Simulation summary

According to DFT (LDA), ZrNa4CO6 (space group C2, #5) (under biaxial strain of -1.5% in the (010) plane) has a cell volume per atom of 13.2 Å³/atom.
At the DFT (LDA) level, TaTi (space group P4/mmm, #123) shows a cell volume per atom of 16.7 Å³/atom.
At the PBE+D3(BJ) level, B4N3P (space group Pmm2) shows a cell volume per atom of 10.4 Å³/atom.
At the r2SCAN+D3(BJ) level, Sb4SeTe5 (space group P1) shows a cell volume per atom of 31.8 Å³/atom.
According to DFT-PBE, SiC7 (space group P-43m) (+1.6% biaxial strain in the (001) plane) has a cell volume per atom of 7.1 Å³/atom.
According to DFT-PBE, AgInMo2O8 (silver indium molybdate) (space group I-4, #82) (at a pressure of 15 GPa) has a cell volume per atom of 11.2 Å³/atom.
At the DFT (LDA) level, Co9S8 (nonacobalt octasulfide) (space group Fm-3m, #225) shows a cell volume per atom of 12.9 Å³/atom. When it is measured, the volume is 14.39 Å³/atom (diffraction).
According to rVV10, ordered Sn0.5Ge0.5Se (space group P4mm, #99) has a cell volume per atom of 27.4 Å³/atom.
According to DFT-PBEsol, Ba2TiPbO6 (space group P4mm) has a cell volume per atom of 14.4 Å³/atom.
According to DFT-PBEsol, In2GaBAs4 (space group I-4) (+2% biaxial strain in the (100) plane) has a cell volume per atom of 22.8 Å³/atom.
At the DFT-PBE level, Ti4CN3 (space group Cmmm, #65) (+2.4% [001] uniaxial strain) shows a cell volume per atom of 9.9 Å³/atom.
At the DFT-PBEsol level, AlGaNAs (space group P3m1, #156) shows a cell volume per atom of 16.5 Å³/atom.
At the EAM (force field) level, Fe5Pt3Ni2 (space group P4/mmm) (-1.5% biaxial strain in the (100) plane) shows a cell volume per atom of 12.0 Å³/atom.
At the MS2 level, MoW2TaN4 (space group Amm2, #38) shows a cell volume per atom of 10.2 Å³/atom.
According to DFT-PBEsol, ordered NiGe0.5Si0.5 (space group P2_1/m, #11) has a cell volume per atom of 12.5 Å³/atom.
At the DFT-PBEsol level, LiAu2 (space group P-3m1) shows a cell volume per atom of 15.7 Å³/atom.
At the PBE+SOC level, wurtzite beryllium telluride (-0.75% [11-20] uniaxial strain) shows a cell volume per atom of 22.5 Å³/atom.
At the DFT-PBE level, Nb3TaC4 (space group R-3m) shows a cell volume per atom of 11.3 Å³/atom.
According to MACE-MPA-0 (machine-learned potential), ordered Sn0.5Ge0.25Si0.25 (space group Pm, #6) (-2% [001] uniaxial strain) has a cell volume per atom of 28.0 Å³/atom.
At the MACE-MPA-0 (machine-learned potential) level, InPt2 (space group P6_3/mmc, #194) (at a pressure of 20 GPa) shows a cell volume per atom of 15.8 Å³/atom.
At the PET-OMAD-S (machine-learned potential) level, ordered CdS0.5Se0.5 (space group P3m1, #156) shows a cell volume per atom of 26.4 Å³/atom.
According to MACE-MPA-0 (machine-learned potential), PtLiF6 (space group R-3, #148) (+0.5% [0001] uniaxial strain) has a cell volume per atom of 13.7 Å³/atom.
According to MACE-MPA-0+D3(BJ) (machine-learned potential), GaK3Se3 (space group P2_1/c, #14) (under biaxial strain of -4.5% in the (010) plane) has a cell volume per atom of 29.2 Å³/atom.
According to DFT-PBEsol, zirconium nickel tin half-Heusler (under biaxial strain of -2% in the (001) plane) has a cell volume per atom of 18.1 Å³/atom. In the lab, unstrained ZrNiSn (F-43m) shows a volume of 18.91 Å³/atom (diffraction).
According to DFT-PBE, Bi2EuO4Br (space group P4/mmm, #123) (under biaxial strain of -2.4% in the (001) plane) has a cell volume per atom of 17.8 Å³/atom. In the lab, unstrained Bi2EuO4Br (P4/mmm) shows a volume of 17.46 Å³/atom (diffraction).
At the PET-MAD-S 1.6 (machine-learned potential) level, AuK2As (space group Cmcm, #63) (under biaxial strain of +2% in the (001) plane) shows a cell volume per atom of 30.1 Å³/atom.
At the DFT (LDA) level, CuSb4AlTe8 (space group C2/m, #12) (-1% [010] uniaxial strain) shows a cell volume per atom of 27.9 Å³/atom.
According to DFT-PBE, rhombohedral bismuth (space group R-3m, #166) has a cell volume per atom of 36.8 Å³/atom. Experimentally, it has a volume of 35.07 Å³/atom (78 K, diffraction).
At the PBE+U level, Mn3FeF8 (space group P-4) shows a cell volume per atom of 12.1 Å³/atom.
At the DFT (r2SCAN) level, RuAl3Sc4 (space group Im-3m, #229) shows a cell volume per atom of 18.4 Å³/atom.
According to DFT-PBE, VTi (space group Cmmm, #65) has a cell volume per atom of 15.2 Å³/atom.
At the PBE+D4 level, CsGaS2-mC16 (space group C2/c) (+0.5% uniaxial strain along [010]) shows a cell volume per atom of 31.5 Å³/atom. In experiments on unstrained CsGaS2 (C2/c), the volume is 30.83 Å³/atom (diffraction).